Relaxed structures from a DFT study of interstitial F in LiNbO3 (R3c)

They can include metastable forms and reference structures, such as a clean host or a free molecule. Learned potentials proposed many of the starting structures, and made any amorphous part.

A periodic cell (FLi16Nb16O48, charge -1), relaxed in r2SCAN with forces of up to 0.22 eV/Å left:
81
Lattice="-5.1376 -8.8986 0 -10.2753 0 0 -5.1376 -2.9662 -9.2559" pbc="T T T"
Li -15.422 -11.849 -9.238
Li -5.157 -2.967 -9.137
Nb -18.009 -10.409 -8.503
Nb -12.839 -10.364 -8.548
Nb -15.421 -5.946 -8.526
Nb -10.28 -5.943 -8.534
O -6.888 -6.218 -7.767
O -14.519 -10.559 -7.669
O -12.171 -8.814 -7.676
O -9.34 -7.332 -7.66
O -11.967 -6.098 -7.661
O -9.56 -4.411 -7.665
O -11.82 -2.877 -7.67
O -6.689 -2.797 -7.667
O -9.358 -10.645 -7.58
O -17.299 -8.886 -7.636
O -14.455 -7.316 -7.632
O -14.788 -4.416 -7.609
Li -7.653 -4.472 -7.15
Li -10.291 -8.994 -6.909
Li -15.433 -8.912 -6.908
Li -12.882 -4.421 -6.922
Nb -12.848 -7.411 -6.22
Nb -7.738 -7.41 -6.239
Nb -10.259 -2.967 -6.235
Nb -5.206 -3.047 -6.089
O -6.352 -4.586 -5.724
O -11.01 -10.248 -5.461
O -8.717 -8.814 -5.371
O -16.339 -7.6 -5.353
O -11.206 -4.352 -5.355
O -13.68 -3.208 -5.402
O -16.096 -10.336 -5.35
O -13.851 -8.772 -5.334
O -11.192 -7.573 -5.321
O -13.544 -5.882 -5.336
O -8.462 -5.948 -5.319
O -8.583 -3.089 -5.336
Li -12.85 -1.498 -4.661
Li -12.863 -10.323 -4.582
Li -5.179 -5.963 -4.644
Li -10.255 -5.942 -4.56
F -5.522 -3.33 -4.056
Nb -7.627 -4.419 -4.001
Nb -15.437 -8.883 -3.904
Nb -10.271 -8.927 -3.944
Nb -12.784 -4.447 -3.925
O -11.784 -5.847 -3.074
O -6.604 -5.76 -3.093
O -9.321 -4.745 -3.106
O -11.961 -9.145 -3.041
O -6.849 -9.047 -3.035
O -14.718 -7.364 -3.022
O -9.582 -7.427 -3.023
O -12.123 -2.894 -3.046
O -4.13 -1.354 -3.038
O -9.376 -1.313 -2.958
O -4.029 -4.73 -2.878
O -7.404 -2.922 -2.86
Li -12.819 -7.423 -2.289
Li -7.691 -7.371 -2.324
Li -10.196 -3.042 -2.343
Li -5.089 -2.967 -2.268
Nb -10.259 -5.951 -1.632
Nb -5.118 -5.942 -1.583
Nb -7.733 -1.462 -1.55
Nb -2.56 -1.469 -1.603
O -10.925 -4.39 -0.776
O -8.399 -8.852 -0.699
O -13.581 -8.804 -0.7
O -11.266 -7.296 -0.733
O -6.134 -7.309 -0.732
O -8.57 -6.116 -0.747
O -5.828 -4.384 -0.74
O -3.576 -2.836 -0.732
O -6.043 -1.655 -0.705
O -11.203 -1.647 -0.669
O -13.748 -6.124 -0.643
O -8.728 -2.809 -0.611
Li -12.812 -4.453 -0.024
Li -7.71 -4.443 -0.006

A periodic cell (FLi16Nb16O48, charge +1), relaxed in r2SCAN with forces of up to 0.21 eV/Å left:
81
Lattice="-5.1376 -8.8986 0 -10.2753 0 0 -5.1376 -2.9662 -9.2559" pbc="T T T"
Li -12.813 -7.494 -9.254
Li -7.748 -7.485 -9.232
Li -10.291 -3.006 -9.248
Nb -12.873 -10.465 -8.557
Nb -15.467 -6.046 -8.604
Nb -17.983 -10.434 -8.533
Nb -10.254 -5.943 -8.545
O -12.264 -8.87 -7.781
O -14.556 -10.601 -7.672
O -17.307 -8.89 -7.653
O -9.235 -7.316 -7.681
O -14.667 -4.461 -7.693
O -11.862 -2.897 -7.663
O -9.405 -10.603 -7.639
O -14.441 -7.315 -7.611
O -11.905 -6.196 -7.623
O -6.794 -6.14 -7.643
O -9.585 -4.424 -7.644
O -6.712 -2.878 -7.624
Li -10.307 -8.903 -7.476
Li -15.445 -8.949 -6.903
Li -12.744 -4.549 -6.923
Li -7.727 -4.504 -6.887
Nb -5.045 -3.216 -6.371
Nb -7.72 -7.491 -6.202
Nb -12.917 -7.449 -6.249
Nb -10.269 -2.969 -6.228
O -11.078 -8.278 -5.752
O -13.599 -5.847 -5.382
O -6.129 -4.404 -5.368
O -16.085 -10.334 -5.344
O -13.819 -8.815 -5.33
O -8.651 -8.841 -5.269
O -16.299 -7.646 -5.345
O -8.378 -5.924 -5.348
O -11.31 -4.3 -5.348
O -8.609 -3.199 -5.329
O -13.761 -3.132 -5.336
F -5.886 -1.705 -5.218
O -11.333 -7.097 -4.935
Li -15.42 -6.002 -4.622
Li -10.154 -5.67 -4.62
Li -12.827 -1.547 -4.596
Li -7.743 -1.548 -4.564
Nb -15.423 -8.928 -3.896
Nb -10.233 -8.914 -3.87
Nb -12.882 -4.497 -3.918
Nb -7.67 -4.496 -3.904
O -11.935 -9.151 -3.065
O -9.381 -4.691 -3.054
O -6.81 -9.115 -3.01
O -14.712 -7.394 -3.034
O -6.717 -5.876 -3.03
O -11.89 -5.789 -2.967
O -4.278 -4.655 -3.031
O -7.019 -2.966 -3.015
O -12.185 -2.927 -3.041
O -9.28 -1.404 -3.027
O -4.174 -1.406 -3.018
O -9.55 -7.439 -2.942
Li -10.27 -3.021 -2.381
Li -12.836 -7.471 -2.31
Li -7.683 -7.464 -2.262
Li -5.144 -3.008 -2.291
Nb -10.271 -5.995 -1.605
Nb -5.139 -5.973 -1.608
Nb -7.718 -1.536 -1.589
Nb -2.56 -1.544 -1.603
O -13.526 -8.883 -0.72
O -8.401 -8.896 -0.727
O -11.286 -7.331 -0.717
O -6.138 -7.334 -0.716
O -13.764 -6.163 -0.684
O -8.618 -6.15 -0.733
O -10.97 -4.425 -0.705
O -5.807 -4.449 -0.694
O -8.684 -2.909 -0.719
O -3.56 -2.894 -0.723
O -11.164 -1.693 -0.696
O -6.036 -1.709 -0.704
Li -10.277 -0.025 -0.076

A periodic cell (FLi16Nb16O48, charge +3), relaxed in r2SCAN with forces of up to 0.24 eV/Å left:
81
Lattice="-5.1376 -8.8986 0 -10.2753 0 0 -5.1376 -2.9662 -9.2559" pbc="T T T"
Li -12.809 -7.441 -9.219
Li -10.206 -2.994 -9.24
Nb -17.744 -10.351 -8.647
Nb -15.374 -5.989 -8.608
Nb -10.305 -5.828 -8.558
Nb -12.883 -10.392 -8.506
Li -10.385 -8.606 -8.174
O -17.288 -8.826 -7.666
O -12.226 -8.798 -7.696
O -9.207 -7.167 -7.732
O -9.588 -4.324 -7.662
O -14.534 -10.558 -7.616
O -14.465 -7.267 -7.602
O -11.929 -6.126 -7.622
O -6.8 -6.002 -7.603
O -14.722 -4.376 -7.631
O -11.858 -2.864 -7.625
O -6.662 -2.774 -7.554
O -9.233 -10.522 -7.368
Li -12.794 -4.49 -6.905
Li -7.77 -4.333 -6.943
Li -15.405 -8.914 -6.847
O -9.678 -9.401 -6.618
Nb -7.645 -7.231 -6.361
Nb -12.824 -7.448 -6.194
Nb -5.14 -3.237 -6.234
Nb -10.304 -2.988 -6.187
O -8.758 -8.986 -5.568
O -16.102 -10.344 -5.308
O -13.862 -8.788 -5.334
O -11.178 -7.673 -5.274
O -16.379 -7.638 -5.332
O -8.463 -5.965 -5.265
O -13.514 -5.898 -5.326
O -6.162 -4.475 -5.293
O -11.302 -4.343 -5.317
O -13.812 -3.172 -5.261
O -8.608 -3.219 -5.316
F -6.016 -1.696 -5.073
Li -10.324 -5.953 -4.651
Li -15.377 -6.03 -4.584
Li -12.838 -1.581 -4.577
Li -7.862 -1.536 -4.583
Nb -15.452 -8.915 -3.908
Nb -12.854 -4.48 -3.875
Nb -7.722 -4.463 -3.863
Nb -10.33 -8.862 -3.836
O -4.147 -1.345 -3.065
O -11.974 -9.077 -2.953
O -6.85 -9.081 -3.04
O -14.751 -7.364 -3.039
O -9.581 -7.394 -2.999
O -11.873 -5.846 -2.978
O -6.772 -5.847 -2.966
O -4.264 -4.651 -2.998
O -9.443 -4.634 -2.998
O -12.172 -2.927 -3.016
O -9.279 -1.35 -2.996
O -7.077 -2.967 -2.949
Li -12.89 -7.398 -2.372
Li -10.311 -2.91 -2.367
Li -7.72 -7.453 -2.254
Li -5.133 -2.951 -2.311
Nb -5.169 -5.957 -1.643
Nb -10.242 -5.858 -1.628
Nb -7.757 -1.451 -1.559
Nb -2.58 -1.485 -1.605
O -3.61 -2.819 -0.76
O -8.355 -8.829 -0.687
O -11.224 -7.34 -0.733
O -8.633 -6.12 -0.693
O -8.716 -2.879 -0.675
O -11.178 -1.682 -0.715
O -6.055 -1.649 -0.717
O -13.576 -8.872 -0.59
O -6.114 -7.273 -0.626
O -13.809 -6.178 -0.614
O -5.785 -4.466 -0.609
O -11.017 -4.418 -0.641
Li -2.69 -4.435 -0.079
Li -0.08 -0.027 -0.075

A periodic cell (FLi16Nb16O48, atomic moments summing to 0.9 μB), relaxed in r2SCAN with forces of up to 0.43 eV/Å left:
81
Lattice="-5.1376 -8.8986 0 -10.2753 0 0 -5.1376 -2.9662 -9.2559" pbc="T T T"
Li -10.271 -2.966 -9.241
Li -5.158 -2.967 -9.141
Nb -12.838 -10.359 -8.557
Nb -17.986 -10.391 -8.498
Nb -15.42 -5.928 -8.501
Nb -10.269 -5.947 -8.543
O -14.51 -10.562 -7.668
O -12.171 -8.808 -7.69
O -9.33 -7.33 -7.655
O -6.898 -6.188 -7.742
O -11.955 -6.1 -7.678
O -9.569 -4.405 -7.671
O -11.821 -2.86 -7.659
O -6.704 -2.805 -7.661
O -9.349 -10.638 -7.601
O -17.286 -8.864 -7.634
O -14.464 -7.302 -7.617
O -14.78 -4.383 -7.607
Li -7.662 -4.464 -7.1
Li -10.285 -8.964 -6.955
Li -15.409 -8.915 -6.906
Li -12.866 -4.432 -6.929
Nb -7.708 -7.423 -6.254
Nb -12.834 -7.405 -6.239
Nb -10.234 -2.969 -6.23
Nb -5.214 -3.011 -6.12
O -6.239 -4.61 -5.665
O -10.982 -10.202 -5.521
O -8.697 -8.802 -5.36
O -13.509 -5.86 -5.36
O -11.235 -4.325 -5.36
O -16.071 -10.337 -5.349
O -13.845 -8.759 -5.346
O -16.332 -7.606 -5.346
O -11.192 -7.566 -5.311
O -8.459 -5.938 -5.318
O -13.771 -3.166 -5.327
O -8.542 -3.112 -5.333
Li -12.844 -10.299 -4.675
Li -15.365 -6.002 -4.659
Li -10.299 -5.947 -4.604
Li -12.826 -1.492 -4.623
Nb -7.591 -4.538 -4.075
Nb -10.243 -8.935 -3.962
Nb -15.412 -8.895 -3.907
Nb -12.8 -4.445 -3.923
F -5.93 -3.129 -3.93
O -11.957 -9.268 -3.078
O -11.802 -5.822 -3.053
O -6.619 -5.836 -3.106
O -9.349 -4.721 -3.113
O -4.109 -1.361 -3.055
O -6.821 -9.06 -3.037
O -14.683 -7.37 -3.038
O -9.617 -7.424 -3.021
O -4.135 -4.691 -2.978
O -12.131 -2.901 -3.041
O -9.329 -1.336 -2.977
O -7.632 -3.24 -2.595
Li -12.799 -7.419 -2.317
Li -7.704 -7.407 -2.312
Li -10.223 -3.026 -2.339
Li -5.002 -2.993 -2.242
Nb -5.101 -5.957 -1.594
Nb -10.263 -5.946 -1.612
Nb -2.549 -1.465 -1.599
Nb -7.744 -1.411 -1.536
O -8.566 -6.106 -0.757
O -10.908 -4.384 -0.752
O -6.04 -1.682 -0.751
O -13.573 -8.792 -0.694
O -8.392 -8.835 -0.719
O -11.267 -7.306 -0.732
O -6.118 -7.305 -0.727
O -13.724 -6.118 -0.673
O -5.792 -4.4 -0.746
O -3.566 -2.838 -0.738
O -11.195 -1.646 -0.672
O -8.726 -2.743 -0.545
Li -12.812 -4.436 -0.025
Li -7.698 -4.418 -0.05

A periodic cell (FLi16Nb16O48, charge +2, atomic moments summing to 0.9 μB), relaxed in r2SCAN with forces of up to 0.74 eV/Å left:
81
Lattice="-5.1376 -8.8986 0 -10.2753 0 0 -5.1376 -2.9662 -9.2559" pbc="T T T"
Li -7.774 -7.503 -9.208
Li -10.28 -3.011 -9.211
Nb -15.521 -6.004 -8.647
Nb -17.971 -10.438 -8.541
Nb -12.845 -10.439 -8.53
Nb -10.291 -5.957 -8.549
O -12.032 -6.163 -7.793
O -9.395 -10.65 -7.653
O -14.531 -10.608 -7.659
O -12.186 -8.865 -7.712
O -14.514 -7.382 -7.678
O -11.843 -2.889 -7.664
O -17.353 -8.883 -7.64
O -9.321 -7.336 -7.635
O -6.821 -6.152 -7.641
O -14.668 -4.509 -7.647
O -9.611 -4.445 -7.632
O -6.71 -2.876 -7.608
Li -10.275 -8.987 -7.294
Li -12.731 -4.506 -6.961
Li -15.504 -8.996 -6.898
Li -7.742 -4.491 -6.881
Nb -13.087 -7.408 -6.379
Nb -5.034 -3.219 -6.365
Nb -7.756 -7.47 -6.194
Nb -10.257 -2.984 -6.224
O -11.154 -6.805 -5.552
O -13.893 -8.799 -5.369
O -11.272 -8.151 -5.433
O -13.611 -5.908 -5.37
O -6.125 -4.384 -5.351
F -10.981 -10.498 -5.264
O -16.1 -10.353 -5.349
O -8.756 -8.844 -5.292
O -16.359 -7.649 -5.324
O -8.378 -5.909 -5.325
O -11.313 -4.314 -5.348
O -13.751 -3.164 -5.312
O -8.605 -3.193 -5.315
Li -5.166 -6.006 -4.572
Li -12.802 -1.549 -4.641
Li -7.754 -1.493 -4.58
Li -10.131 -5.662 -4.469
Nb -15.43 -8.944 -3.904
Nb -12.833 -4.488 -3.893
Nb -7.649 -4.475 -3.892
Nb -10.135 -9.011 -3.764
O -11.897 -9.133 -3.067
O -11.816 -5.877 -3.064
O -6.835 -9.157 -3.023
O -14.729 -7.411 -3.029
O -9.55 -7.434 -2.981
O -6.7 -5.865 -3.029
O -9.347 -4.681 -3.007
O -4.233 -4.694 -3.03
O -12.137 -2.985 -2.982
O -6.992 -2.945 -3.018
O -4.129 -1.543 -2.975
O -9.257 -1.393 -3.043
Li -10.221 -3.008 -2.409
Li -12.833 -7.486 -2.319
Li -7.647 -7.459 -2.26
Li -5.139 -3.085 -2.253
Nb -10.272 -5.982 -1.584
Nb -5.122 -5.988 -1.604
Nb -7.705 -1.537 -1.59
Nb -2.558 -1.547 -1.564
O -13.513 -8.879 -0.732
O -8.39 -8.906 -0.708
O -11.268 -7.332 -0.711
O -6.146 -7.335 -0.713
O -13.745 -6.172 -0.692
O -8.619 -6.16 -0.708
O -11.005 -4.427 -0.714
O -5.784 -4.432 -0.741
O -8.705 -2.896 -0.732
O -3.535 -2.897 -0.668
O -11.133 -1.662 -0.675
O -6.016 -1.695 -0.723
Li -15.386 -8.88 -0.088
Li -7.654 -4.487 -0.078

A periodic cell (FLi16Nb16O48, charge +5), relaxed in r2SCAN with forces of up to 0.48 eV/Å left:
81
Lattice="-5.1376 -8.8986 0 -10.2753 0 0 -5.1376 -2.9662 -9.2559" pbc="T T T"
Li -12.768 -7.448 -9.242
Nb -12.837 -10.368 -8.624
Nb -17.957 -10.234 -8.583
Nb -15.182 -5.887 -8.61
Nb -10.224 -5.925 -8.508
O -14.576 -4.337 -7.751
O -11.953 -2.864 -7.665
O -14.453 -10.644 -7.592
O -9.338 -10.498 -7.609
O -12.177 -8.921 -7.574
O -17.235 -8.764 -7.614
O -14.393 -7.293 -7.642
O -9.096 -7.214 -7.616
O -11.899 -6.184 -7.648
O -9.598 -4.398 -7.572
O -6.667 -2.778 -7.648
Li -7.757 -4.258 -7.275
Li -15.303 -8.908 -7.007
Li -10.29 -8.828 -6.956
O -6.488 -5.605 -6.951
Li -12.839 -4.547 -6.883
Nb -10.558 -2.943 -6.356
Nb -5.001 -2.904 -6.374
Nb -7.734 -7.469 -6.172
Nb -12.813 -7.399 -6.22
Li -12.734 -10.237 -5.853
O -6.126 -4.726 -5.826
O -16.131 -10.338 -5.357
O -13.869 -8.777 -5.392
O -10.919 -10.473 -5.288
O -8.657 -8.782 -5.272
O -11.149 -7.705 -5.325
O -13.489 -5.896 -5.322
O -11.284 -4.368 -5.332
O -13.762 -3.219 -5.302
O -16.296 -7.587 -5.247
O -8.45 -5.928 -5.179
O -8.712 -3.171 -5.218
Li -10.372 -6.018 -4.605
Li -15.307 -5.945 -4.63
Li -2.571 -1.546 -4.51
O -8.258 -2.178 -4.237
Nb -15.416 -8.8 -4.026
Nb -10.294 -8.948 -3.871
Nb -7.777 -4.645 -3.902
Nb -12.812 -4.487 -3.885
O -9.223 -1.703 -3.281
O -11.976 -9.173 -2.976
O -6.668 -9.2 -2.964
O -14.66 -7.464 -2.973
O -9.638 -7.417 -2.971
O -6.679 -5.886 -3.041
O -11.789 -5.822 -2.969
O -4.241 -4.737 -3.042
O -12.17 -2.967 -2.972
O -4.097 -1.38 -3.02
O -9.301 -4.626 -2.908
F -6.707 -3.206 -2.768
Li -12.817 -7.428 -2.371
Li -7.711 -7.508 -2.316
Li -10.346 -3.07 -2.256
Li -4.913 -3.043 -2.293
Nb -5.149 -5.957 -1.597
Nb -2.555 -1.496 -1.591
Nb -10.294 -5.968 -1.531
Nb -7.587 -1.407 -1.527
O -13.533 -8.885 -0.7
O -8.384 -8.864 -0.716
O -6.118 -7.343 -0.743
O -13.694 -6.151 -0.705
O -8.577 -6.111 -0.707
O -8.659 -2.866 -0.738
O -3.585 -2.856 -0.706
O -11.24 -7.351 -0.624
O -5.738 -4.479 -0.609
O -10.953 -4.428 -0.603
O -11.21 -1.754 -0.595
O -5.997 -1.632 -0.612
Li -12.883 -4.447 -0.258
Li -10.307 -0.029 -0.064
Li -5.062 -0.001 0

A periodic cell (FLi16Nb16O48, charge +4, atomic moments summing to 0.9 μB), relaxed in r2SCAN with forces of up to 0.37 eV/Å left:
81
Lattice="-5.1376 -8.8986 0 -10.2753 0 0 -5.1376 -2.9662 -9.2559" pbc="T T T"
Li -12.797 -7.45 -9.21
Li -10.182 -3.019 -9.233
Nb -17.694 -10.353 -8.694
Nb -15.349 -5.998 -8.631
Nb -10.312 -5.843 -8.564
Nb -12.889 -10.393 -8.508
Li -10.422 -8.63 -8.239
O -17.308 -8.826 -7.651
O -12.222 -8.807 -7.683
O -9.204 -7.214 -7.73
O -9.606 -4.342 -7.659
O -14.537 -10.575 -7.618
O -14.468 -7.264 -7.591
O -11.926 -6.144 -7.62
O -6.792 -5.935 -7.603
O -14.715 -4.366 -7.646
O -11.882 -2.853 -7.612
O -6.645 -2.764 -7.545
O -9.263 -10.38 -7.305
Li -7.804 -4.303 -6.96
Li -12.797 -4.494 -6.899
Li -15.405 -8.926 -6.847
O -9.607 -9.313 -6.567
Nb -7.584 -7.169 -6.407
Nb -12.822 -7.459 -6.183
Nb -5.166 -3.291 -6.23
Nb -10.313 -2.994 -6.188
O -8.722 -9.014 -5.53
O -16.099 -10.348 -5.305
O -13.855 -8.798 -5.328
O -11.166 -7.684 -5.259
O -16.364 -7.637 -5.343
O -8.458 -5.971 -5.269
O -13.51 -5.901 -5.325
O -6.155 -4.506 -5.271
O -11.309 -4.346 -5.314
O -13.823 -3.162 -5.287
O -8.606 -3.232 -5.329
F -11.094 -10.538 -5.131
Li -10.322 -5.959 -4.675
Li -15.362 -6.051 -4.574
Li -7.842 -1.548 -4.591
Li -12.815 -1.627 -4.55
Nb -15.46 -8.923 -3.912
Nb -12.858 -4.491 -3.878
Nb -7.738 -4.459 -3.859
Nb -10.365 -8.843 -3.787
O -4.156 -1.331 -3.069
O -6.852 -9.088 -3.04
O -14.764 -7.362 -3.047
O -9.583 -7.371 -2.98
O -11.878 -5.84 -2.959
O -6.792 -5.843 -2.957
O -4.271 -4.657 -3.003
O -9.455 -4.602 -2.988
O -12.191 -2.927 -3.027
O -7.075 -2.948 -2.98
O -9.28 -1.341 -2.981
O -11.998 -9.055 -2.92
Li -12.92 -7.382 -2.38
Li -10.336 -2.89 -2.394
Li -5.136 -2.959 -2.326
Li -7.718 -7.464 -2.248
Nb -5.183 -5.964 -1.663
Nb -10.221 -5.833 -1.636
Nb -7.768 -1.456 -1.552
Nb -2.583 -1.492 -1.604
O -3.616 -2.824 -0.758
O -8.348 -8.835 -0.681
O -11.185 -7.345 -0.718
O -8.634 -6.113 -0.681
O -8.705 -2.9 -0.675
O -11.177 -1.699 -0.731
O -6.064 -1.664 -0.712
O -13.574 -8.88 -0.562
O -6.121 -7.271 -0.624
O -13.818 -6.214 -0.611
O -5.782 -4.475 -0.611
O -11.03 -4.427 -0.617
Li -2.714 -4.459 -0.122
Li -0.095 -0.041 -0.115

A periodic cell (FLi16Nb16O48, charge +7, atomic moments summing to 1.7 μB), relaxed in r2SCAN with forces of up to 0.49 eV/Å left:
81
Lattice="-5.1376 -8.8986 0 -10.2753 0 0 -5.1376 -2.9662 -9.2559" pbc="T T T"
Li -10.174 -2.99 -9.243
Nb -15.101 -5.876 -8.7
Nb -12.827 -10.354 -8.634
Nb -17.894 -10.21 -8.585
Nb -10.234 -5.931 -8.486
Li -7.68 -4.289 -8.019
O -14.599 -4.323 -7.748
O -9.3 -10.416 -7.603
O -12.205 -8.894 -7.573
O -17.198 -8.747 -7.581
O -14.444 -7.259 -7.61
O -9.16 -7.26 -7.571
O -11.929 -6.165 -7.648
O -9.548 -4.422 -7.552
O -11.933 -2.846 -7.597
O -6.649 -2.766 -7.606
O -14.404 -10.669 -7.532
Li -15.268 -8.917 -7.034
Li -10.346 -8.812 -6.973
O -6.469 -5.572 -6.851
Li -12.857 -4.527 -6.866
Nb -10.518 -2.972 -6.35
Nb -4.94 -2.801 -6.432
Nb -7.817 -7.555 -6.171
Nb -12.821 -7.378 -6.227
Li -12.688 -10.228 -5.978
O -6.191 -4.74 -5.866
O -13.908 -8.763 -5.397
O -10.924 -10.45 -5.29
O -16.075 -10.365 -5.297
O -11.172 -7.713 -5.315
O -13.499 -5.881 -5.308
O -11.233 -4.368 -5.291
O -13.763 -3.232 -5.303
O -8.663 -8.863 -5.241
O -16.352 -7.512 -5.217
O -8.472 -5.954 -5.201
O -8.599 -3.001 -5.008
Li -10.39 -6.037 -4.589
Li -15.231 -5.996 -4.481
Li -12.827 -1.599 -4.529
O -8.329 -1.902 -4.241
Nb -15.503 -8.74 -4.057
Nb -10.322 -8.967 -3.868
Nb -7.789 -4.777 -3.874
Nb -12.822 -4.499 -3.885
O -9.224 -1.681 -3.206
O -12.003 -9.136 -2.954
O -14.676 -7.461 -2.972
O -9.633 -7.444 -2.975
O -6.667 -5.93 -2.991
O -4.24 -4.748 -3.017
O -12.171 -2.972 -2.958
O -4.149 -1.408 -2.982
O -6.695 -9.199 -2.935
O -11.8 -5.826 -2.947
O -9.325 -4.681 -2.913
F -6.822 -3.17 -2.942
Li -12.841 -7.409 -2.417
Li -7.718 -7.542 -2.279
Li -10.354 -3.156 -2.329
Li -5.016 -3.081 -2.285
Nb -2.599 -1.526 -1.639
Nb -10.286 -5.999 -1.544
Nb -5.112 -5.968 -1.543
Nb -7.561 -1.348 -1.499
O -8.633 -2.869 -0.807
O -6.085 -7.35 -0.699
O -13.648 -6.135 -0.692
O -8.56 -6.142 -0.711
O -3.597 -2.856 -0.656
O -13.521 -8.862 -0.636
O -8.354 -8.912 -0.643
O -11.205 -7.383 -0.588
O -5.746 -4.46 -0.633
O -10.902 -4.443 -0.629
O -5.981 -1.64 -0.607
O -11.331 -1.798 -0.452
Li -12.817 -4.416 -0.414
Li -10.313 -0.047 -0.079
Li -7.601 -4.509 -0.016

A periodic cell (FLi16Nb16O48, charge +6, atomic moments summing to 0.8 μB), relaxed in r2SCAN with forces of up to 0.41 eV/Å left:
81
Lattice="-5.1376 -8.8986 0 -10.2753 0 0 -5.1376 -2.9662 -9.2559" pbc="T T T"
Li -10.197 -3.012 -9.243
Nb -15.101 -5.869 -8.706
Nb -12.83 -10.352 -8.611
Nb -17.883 -10.253 -8.583
Nb -10.237 -5.923 -8.5
Li -7.667 -4.309 -8.005
O -11.931 -6.147 -7.665
O -14.6 -4.327 -7.739
O -9.307 -10.437 -7.613
O -12.191 -8.89 -7.568
O -17.217 -8.771 -7.592
O -14.443 -7.259 -7.629
O -9.142 -7.239 -7.58
O -9.547 -4.412 -7.583
O -11.892 -2.847 -7.601
O -6.652 -2.774 -7.605
O -14.401 -10.641 -7.526
Li -15.286 -8.901 -7.009
Li -10.327 -8.802 -6.972
Li -12.838 -4.501 -6.877
O -6.49 -5.577 -6.85
Nb -4.958 -2.807 -6.417
Nb -10.457 -2.972 -6.306
Nb -7.787 -7.559 -6.166
Nb -12.827 -7.36 -6.225
Li -12.739 -10.201 -5.912
O -6.189 -4.748 -5.836
O -13.921 -8.683 -5.413
O -16.089 -10.36 -5.319
O -10.928 -10.438 -5.297
O -8.67 -8.866 -5.256
O -11.166 -7.697 -5.315
O -13.503 -5.854 -5.318
O -11.237 -4.37 -5.292
O -13.768 -3.218 -5.298
O -16.357 -7.561 -5.213
O -8.486 -5.974 -5.186
O -8.619 -3.102 -5.007
Li -10.393 -6.035 -4.585
Li -15.254 -6.014 -4.492
Li -12.825 -1.586 -4.537
O -8.3 -1.933 -4.268
Nb -15.448 -8.798 -4.022
Nb -10.313 -8.95 -3.875
Nb -7.82 -4.755 -3.884
Nb -12.825 -4.492 -3.885
O -9.22 -1.625 -3.192
O -11.986 -9.104 -2.966
O -14.673 -7.461 -2.97
O -9.621 -7.437 -2.969
O -6.656 -5.912 -3.001
O -4.23 -4.74 -3.009
O -12.163 -2.965 -2.964
O -4.145 -1.402 -2.99
O -6.698 -9.19 -2.938
O -11.804 -5.827 -2.95
O -9.348 -4.687 -2.892
F -6.802 -3.208 -2.901
Li -12.84 -7.404 -2.393
Li -7.702 -7.523 -2.286
Li -10.325 -3.106 -2.35
Li -5.01 -3.074 -2.276
Nb -5.123 -5.972 -1.559
Nb -2.597 -1.514 -1.638
Nb -7.58 -1.374 -1.579
Nb -10.296 -5.987 -1.529
O -8.632 -2.894 -0.801
O -13.518 -8.9 -0.661
O -6.097 -7.352 -0.703
O -13.663 -6.166 -0.69
O -8.569 -6.138 -0.698
O -3.586 -2.858 -0.671
O -6.003 -1.672 -0.654
O -8.361 -8.909 -0.641
O -11.21 -7.39 -0.607
O -5.738 -4.472 -0.621
O -10.927 -4.441 -0.617
O -11.32 -1.78 -0.462
Li -12.844 -4.444 -0.377
Li -10.309 -0.041 -0.076
Li -7.602 -4.502 -0.009

A periodic cell (FLi16Nb16O48, charge -3), relaxed in r2SCAN with forces of up to 0.12 eV/Å left:
81
Lattice="-5.1376 -8.8986 0 -10.2753 0 0 -5.1376 -2.9662 -9.2559" pbc="T T T"
Li -12.828 -7.376 -9.215
Nb -15.42 -5.988 -8.65
Nb -17.921 -10.451 -8.647
Nb -12.874 -10.417 -8.537
Nb -10.233 -5.894 -8.548
O -14.428 -7.301 -7.651
O -9.279 -7.301 -7.718
O -6.852 -6.089 -7.67
O -14.782 -4.422 -7.675
O -14.497 -10.507 -7.569
O -12.113 -8.85 -7.618
O -11.925 -6.134 -7.593
O -9.567 -4.382 -7.591
O -6.709 -2.829 -7.593
O -9.296 -10.545 -7.532
O -17.323 -8.917 -7.523
O -11.88 -2.831 -7.547
Li -10.219 -8.881 -6.962
Li -12.878 -4.501 -6.987
Li -15.395 -8.882 -6.899
Li -7.679 -4.451 -6.934
Nb -7.659 -7.365 -6.329
Nb -5.082 -3.017 -6.309
Nb -12.798 -7.458 -6.237
Nb -10.238 -2.968 -6.217
Li -18.017 -10.343 -5.739
O -8.882 -8.55 -5.461
O -13.664 -3.314 -5.455
O -16.1 -10.323 -5.311
O -13.853 -8.796 -5.332
O -16.324 -7.59 -5.299
O -13.527 -5.929 -5.304
O -8.392 -5.823 -5.339
O -11.184 -4.337 -5.266
O -6.106 -4.319 -5.272
O -8.57 -3.098 -5.305
O -10.869 -10.42 -5.201
O -11.239 -7.642 -5.208
Li -12.778 -10.349 -4.609
Li -10.231 -6.025 -4.592
Li -15.381 -5.934 -4.581
Nb -12.815 -4.497 -3.95
Nb -7.665 -4.503 -3.964
F -3.199 -1.333 -3.994
Nb -10.135 -9.033 -3.914
Nb -15.408 -8.88 -3.918
O -11.985 -9.097 -3.051
O -9.553 -7.388 -2.983
O -14.677 -7.326 -3.029
O -11.831 -5.866 -3.041
O -6.684 -5.826 -2.995
O -9.366 -4.616 -2.988
O -4.22 -4.583 -3.017
O -9.338 -1.379 -3.021
O -12.126 -3.054 -2.878
O -7.059 -2.939 -2.941
O -6.677 -8.927 -2.822
Li -12.795 -7.448 -2.407
Li -10.254 -2.985 -2.269
O -4.596 -1.122 -2.274
Li -7.665 -7.371 -2.193
Li -5.212 -3.022 -2.192
Nb -2.61 -1.492 -1.829
Nb -10.2 -5.937 -1.679
Nb -7.698 -1.467 -1.694
Nb -5.095 -5.923 -1.585
O -13.575 -8.81 -0.713
O -8.242 -8.784 -0.65
O -11.217 -7.294 -0.672
O -13.696 -6.061 -0.686
O -8.551 -6.093 -0.695
O -10.992 -4.461 -0.678
O -5.815 -4.375 -0.72
O -8.774 -2.81 -0.712
O -3.592 -2.791 -0.668
O -11.282 -1.716 -0.716
Li -10.183 -8.997 -0.623
O -6.036 -7.244 -0.626
O -6.221 -1.685 -0.525
Li -10.334 -0.084 -0.09
Li -2.593 -4.378 -0.041
